With a collision-limit estimate on r2SCAN-D4//PBE0-D3(BJ), we obtain for the gas-phase reaction AlMe → Al + Me (remark: not checked against measurements) a log10 k∞ (s⁻¹), upper bound, 200 °C of -14.4, a log10 k∞ (s⁻¹), upper bound, 300 °C of -9.0 and a log10 k∞ (s⁻¹), upper bound, 400 °C of -5.3.
Calculations on a vacuum-separated Hf0.5Zr0.5O2 (111) slab containing 3 cation planes and constructed from the non-centrosymmetric orthorhombic structure (space group Pca2_1) (P ∥ c, alternating Hf/Zr planes, 4 H2O(ads) per face and 1 H⁺ moved (P+ face → P− face) per 45 Å²) with one-shot HSE06 on r2SCAN+rVV10 orbitals and geometries (remark: this method missed its lab check; some molecules are loosely bound and turn easily; sensitive to the arrangement of H; the k-mesh can miss a band edge) yield an ionization energy (IE) from the bulk VBM at the face with positive polarization charge of 6.98 eV and a depth of the bulk valence band maximum below the vacuum level of the negative polar face of 6.13 eV.
Calculations on glide on (112) with slip vector 1/2[11-1] in tetragonal TiAl3 (space group I4/mmm) (slip between atomic layers separated by 2.29 Å) with RPBE on r2SCAN geometries (remark: not checked against measurements) yield a γ_usf with in-plane atomic positions held fixed and relaxation along the plane normal of 1390 mJ/m².
With B3LYP-D4/C-PCM, we obtain for the second intermediate in the aqueous cleavage of the Si-N bond of Si(NH2)3-NHSi(OH)3 (a cluster model of silicon nitride) by OH⁻ (3 further explicit waters, etchant at 1 mol/L, associative path; at this point: adduct) a Si-N bond distance (bond to the leaving group) of 1.741 Å, a Si–O bond distance (new bond) of 1.745 Å and a ∠(new bond, bond to LG) of 96 °.
With r2SCAN+rVV10, we obtain for ZB Al0.75Sc0.25N containing 8.33% boron (cation basis) (no applied stress, one SQS realization with cell contents Al32Sc12B4N48) a Bader charge of Al (average) of 2.48 e, a Bader charge of Sc (average) of 1.87 e, a Bader charge of B (average) of 2.22 e and a Bader charge of N (average) of -2.31 e.
Calculations on C-substituted InAs (F-43m, 3.12% C occupancy on the In site, 5.6×10²⁰ cm⁻³) (periodic dopants (q = 0), undoped r2SCAN+rVV10 cell) with r²SCAN (remark: not checked against measurements) yield a mean linear strain ε_lin if the fixed-cell constraint were released of -0.602 %, a relative change in lattice parameter per unit dopant concentration of -10.84 Å3 and a computed bandgap shift caused solely by the dopants' lattice strain of 0.099 eV.
With r2SCAN+rVV10//rev-vdW-DF2, we obtain for the H-elimination step cyclo[C(CHCH2)CHCHCHCH]* → cyclo[C(CHCH)CHCHCHCH]* + H* on an Co(0001) slab (remark: the same calculation in rev-vdW-DF2 missed its lab check) an activation energy from the adsorbed reactant of 0.58 eV.
Calculations on the Ruddlesden-Popper phase Sr2TiO4 ((001) film at +3% biaxial strain, space group Fmm2) with r2SCAN+rVV10 (remark: not checked against measurements; functionals give different space groups) yield an effective number of neighbours coordinating titanium of 5.8, a maximum atomic displacement of Ti relative to its ideal position of 0.11 Å and a maximum atomic displacement of O relative to its ideal position of 0.05 Å.
With r²SCAN, we obtain for substitutional Sb solute on the Pt site at a coherent (111) twin boundary in cubic Pt (space group Fm-3m) (remark: not checked against measurements) a segregation energy at the site closest to the fault plane (negative = bound) of -0.089 eV.
With ωB97M(2)//PBE0-D3(BJ), we obtain for the gas-phase reaction Ti(C5Me5)(OMe)3 + HF → TiF(OMe)3 + C5Me5H (remark: not checked against measurements) a ΔH_298K for the reaction of -25.3 kJ mol⁻¹.
With RPBE//rev-vdW-DF2, we obtain for the dissociation of adsorbed Mo(CO)4 into adsorbed Mo(CO)3 and CO on the Si-terminated Mo5Si3(110) surface an activation energy from the adsorbed reactant of 0.07 eV.
Calculations on one Ne atom in amorphous carbon hydrogenated to 36 at.% H (model composition C96H54) with transition-state theory on r2SCAN+rVV10 (remark: not checked against measurements; the glass is a bond-switching model; uncertain by an order of magnitude or more; a real film may be far more permeable) yield a lg P at 25 °C (permeability P in mol/(m·s·Pa), dilute permeant, median over 5 cells) of -26.9, a lg P at 200 °C (permeability P in mol/(m·s·Pa), dilute permeant, median over 5 cells) of -21.9 and a lg P at 400 °C (permeability P in mol/(m·s·Pa), dilute permeant, median over 5 cells) of -19.4.
Calculations on O at a vacancy trap site in cubic V (space group Im-3m) (oxygen with 5 V in its first coordination shell) with PBEsol on rescaled r2SCAN geometries (remark: not checked against measurements; run without spin, though r2SCAN would give the crystal moments) yield a binding energy Eb between the vacancy and the O interstitial (zero-point vibrations omitted, positive if binding is favourable) of 0.47 eV and an O–vacancy binding energy (relative to interstitial O, positive for attraction, with r2SCAN ZPE correction) of 0.47 eV.
Calculations on monoclinic HfO2 (space group P2_1/c) (baddeleyite, a < b < c, β = 100°, compressive load ∥ [001], other σij = 0) with r²SCAN (remark: the structure may change to another form before the highest stress; past the first instability in r2SCAN) yield a ρv² of the softest acoustic phonon as q → 0 (compressive strain ε = 30%) of -88.9 GPa.
With B3LYP-D4/C-PCM, we obtain for the first intermediate in HF-induced Ta–O bond rupture in water for a TaO(OH)2–OTaO(OH)2 cluster representing Ta2O5 (3 further explicit waters, etchant at 1 mol/L, a path on which the metal first binds the new group; at this point: with the bond whole and a new group other than water on the metal) a Ta-O bond distance (bond to the leaving group) of 1.923 Å, a Ta–F bond distance (new bond) of 1.968 Å and a ∠(new bond, bond to LG) of 91 °.
With HSE06, we obtain for a regular C-C bond with added 2 H near the interface of SiO2 on the polar faces of 4H-SiC (model 4) (1.1 Å into the 4H-SiC from interface 1, the Si face, (0001), of 4H-SiC against SiO2) (remark: one site in one model; the passivant doesn't stay bonded at the defect; the defect moves or rebonds away from this site) a total spin magnetisation in charge state +3 of 1 μB and a largest atomic Hirshfeld spin population, on C, charge state +3 of 0.56 μB.
Calculations on one Xe atom in a-SiO2 with OH:Si = 1:6 (Si36O75H6 cell) with r2SCAN+rVV10 (remark: not checked against measurements; the glass is a bond-switching model) yield an E_sol (most stable site, vs. free gas, < 0 if bound, median of 5 cells) of -0.29 eV and an incorporation energy with zero-point correction at the most stable site (from the free gas, negative if exothermic, median over 5 cells) of -0.29 eV.
With r²SCAN, we obtain for hexagonal NbReSi (space group P-62m) an a of 6.828 Å and a lattice parameter c of 3.309 Å. When it is measured, a = 6.719, c = 3.485 Å (hexagonal ZrNiAl-type, 300 K, powder XRD).
With r2SCAN-D4/SMD//B3LYP-D4 with 12 explicit outer waters, we obtain for the loss of H⁺ from C2H2O4 to give C2HO4⁻ in water (ligand, in any protonation state: oxalate) (remark: the method's mean absolute error on like measurements is 2.0 log units) a pK_a at 25 °C of -0.2.
Calculations on an isolated neutral V–Cu atom pair (lowest state found, classical two-body scattering using the repulsive portion of V(R), COM collision energy) with scalar-relativistic CCSD(T) (remark: not checked against measurements; less sure, as one determinant describes the pair poorly) yield a diffusion cross-section Q⁽¹⁾ at E = 100 eV of 3.20 Å², a diffusion cross-section Q⁽¹⁾ at E = 300 eV of 1.95 Å², a diffusion cross-section Q⁽¹⁾ at E = 1000 eV of 1.04 Å² and a diffusion cross-section Q⁽¹⁾ at E = 3000 eV of 0.542 Å².
Calculations on the hydrogen–boron complex (H_i–B_Si) in beta-Si3N4 (space group P6_3/m) (ground-state configuration in each charge state) with r²SCAN (remark: the pair may not be bound; not checked against measurements) yield a minimum principal component of the elastic dipole tensor, charge state -2, Fermi level at the valence band maximum (positive for expansion) of -8.0 eV, a middle eigenvalue of the elastic dipole tensor, charge state -2, EF at the valence band maximum (positive for lattice expansion) of -0.6 eV and a most positive principal value of the elastic dipole tensor for charge state -2, Fermi level pinned at the VBM (positive for an expansive defect) of 6.7 eV.
Calculations on an isolated neutral Cl–Kr atom pair (minimum-energy electronic state among those found) with scalar-relativistic r2SCAN yield an ε_HOMO(R = 1.1 Å) of -2.14 eV, an ε_HOMO(R = 1.2 Å) of -2.09 eV, an ε_HOMO(R = 1.3 Å) of -2.03 eV, an ε_HOMO(R = 1.4 Å) of -1.96 eV, an ε_HOMO(R = 1.5 Å) of -1.71 eV and an ε_HOMO(R = 1.6 Å) of -2.06 eV.
With r2SCAN+rVV10 with PBEsol's Born charges and ε∞, we obtain for anatase TiO2 co-doped with 1 Er and 1 Ta on Ti sites per 8 formula units (most stable ordering identified (P1), optimized at zero stress, undistorted anatase axes labeled so that a ≤ b, single-domain state at 0 K and fixed strain) (remark: this method missed its lab check; the cell is polar, so this may be a frozen ferroelectric's response) a static relative permittivity εr (lowest principal value) of 21.6, an intermediate principal value of the static permittivity tensor of 54.9 and a maximum principal static relative permittivity of 71.4.
With LAK on r2SCAN geometries, we obtain for 4H-SiC (P63mc) with Sb on 6.25% of the Si sites (3.0×10²¹ cm⁻³) (periodic array of neutral dopants, site beside 4 C (quasi-cubic), at the undoped r2SCAN lattice, site symmetry 3m, no spin-orbit coupling) (remark: not checked against measurements; another form is close in energy, and other methods may prefer it) a number of free electrons per dopant atom of 1.
With PBE0-D4//rev-vdW-DF2, we obtain for the sublimation WOCl4(s) → WOCl4(g) (chain structure, space group I4, 1 formula unit per primitive cell) (remark: the same calculation in rev-vdW-DF2 missed its lab check on differences between like compounds) a static sublimation energy without vibrational contributions of 102.3 kJ mol⁻¹, a subl. enthalpy (298 K) of 97.6 kJ mol⁻¹ and a change in D4 dispersion energy on sublimation (static, gas minus crystal) of 90.5 kJ mol⁻¹.
Calculations on an isolated pair of neutral Li and Al atoms (lowest electronic state found, relative to the separate atoms) with scalar-relativistic ωB97M-V (remark: not checked against measurements) yield a potential energy of interaction with the atoms 0.05 Å apart of 8103.2 eV, a potential energy of interaction with the atoms 0.07 Å apart of 5203.3 eV, a potential energy of interaction with the atoms 0.1 Å apart of 3126.5 eV, a potential energy of interaction with the atoms 0.125 Å apart of 2206.4 eV, a potential energy of interaction with the atoms 0.15 Å apart of 1626.5 eV and a potential energy of interaction with the atoms 0.2 Å apart of 972.3 eV.
Calculations on gaseous CH3CH(CH3)NCH2 (10 Pa in 100 Pa of N2) with unimolecular rate theory on r2SCAN-D4//PBE0-D3(BJ) (remark: the same calculation in ωB97M-V missed its lab check on main-group rates; faster routes may be missing) yield a log10(k_max / s⁻¹) for total one-step unimolecular decomposition at 100 °C, with k_max an upper bound of -17.7, a log10(k_max / s⁻¹) for total one-step unimolecular decomposition at 200 °C, with k_max an upper bound of -9.7, a log10(k_max / s⁻¹) for total one-step unimolecular decomposition at 300 °C, with k_max an upper bound of -4.6, a log10(k_max / s⁻¹) for total one-step unimolecular decomposition at 400 °C, with k_max an upper bound of -1.2 and a minimum possible temperature for the overall single-step unimolecular decomposition rate to reach 0.01 s⁻¹ of 370 °C.
Calculations on an O atom (bonded to 1 Ga and 3 Zn; 3.18 Å from the defect) at interstitial H (charge -1; as H on metal; nearest metals Zn at 1.6 Å, Ga at 2.2 Å, Ga at 2.4 Å, Ga at 2.9 Å and Ga at 3.0 Å) in amorphous Ga-Zn-O with Ga:Zn = 1:1 with HSE06 on r2SCAN geometries (remark: such values missed their lab check; a learned potential made the glass; usually not the lowest form at this charge) yield an electric quadrupole coupling constant C_Q of the O-17 nucleus of 2.27 MHz.
With r2SCAN + transition-state theory with r2SCAN vibrations, we obtain for orthorhombic ZrAl (space group Cmcm) (stoichiometric compound) (remark: this method missed its lab check on diffusion in compounds; a lower path may exist) a diffusion activation energy Q in the c direction at 300 °C for net transport of entire formula units (not tracer diffusion) of 4.16 eV, a log10 of the mass-transport (not tracer) diffusion coefficient of whole formula units in cm²/s at 100 °C along the c axis of -57.2, a log10 of the mass-transport (not tracer) diffusion coefficient of whole formula units in cm²/s at 300 °C along the c axis of -37.6, a log10 of the mass-transport (not tracer) diffusion coefficient of whole formula units in cm²/s at 400 °C along the c axis of -32.2, a c-axis Arrhenius prefactor of the net-transport diffusivity of formula units, non-tracer of 0.09 cm²/s and an activation volume of the effective mass-transport diffusion coefficient of complete formula units, non-tracer, ∥ c of 0.56 atomic volumes.
Calculations on SiF3N(CH3)2* dissociation into N(CH3)2* and SiF3* on the Ni/Si-terminated NiSi(111) surface with harmonic transition-state theory on optB88-vdW//rev-vdW-DF2 (remark: the same calculation in rev-vdW-DF2 missed its lab check on barriers) yield a log10(kf/s⁻¹) at 200 °C of 10.1, a log10(kf/s⁻¹) at 300 °C of 10.4, a log10(kf/s⁻¹) at 400 °C of 10.7, a log10 of the site-normalized backward rate constant in s⁻¹ at unit coverages, 300 °C of 1.5 and a reactive sticking coefficient at 300 °C (log10) of -1.9.
Calculations on gaseous Si(SiMe3)Cl3 (name: trichloro(trimethylsilyl)silane) with PBE0-D3(BJ)//ωB97X-D3(BJ) yield a vertical IE of 9.50 eV and an adiabatic ionization energy (AIE) of 8.69 eV.
With transition-state theory on r2SCAN+rVV10, we obtain for one N2 molecule in amorphous Si4O5N2 (at one cell's bottleneck, in a ring of 6 Si, 3 N and 3 O atoms, centred 2.06 Å from the nearest atom of the undisturbed glass, closest contact N to N 2.38 Å) (remark: not checked against measurements; a learned potential made the glass; uncertain by an order of magnitude or more; a real film may be far more permeable) a log10 permeability coefficient (mol m⁻¹ s⁻¹ Pa⁻¹) for that cell at 25 °C, dilute gas of -61.6, a log10 permeability coefficient (mol m⁻¹ s⁻¹ Pa⁻¹) for that cell at 200 °C, dilute gas of -44.7, a log10 permeability coefficient (mol m⁻¹ s⁻¹ Pa⁻¹) for that cell at 400 °C, dilute gas of -36.0 and a log10 permeability coefficient (mol m⁻¹ s⁻¹ Pa⁻¹) for that cell at 900 °C, dilute gas of -27.2.